Experiment gives TiCu (P4/nmm) a formation enthalpy of -19.2 kJ/mol (powder, high-temperature calorimetry). DFT (PBEsol) predicts that TiCu (P-6m2) (remark: doubtful: it includes the strain energy of another functional's geometry) has a formation enthalpy of 0.11 eV per atom.

DFT (PBEsol) predicts that TiIn (P4/mmm) has a formation enthalpy of -0.22 eV per atom.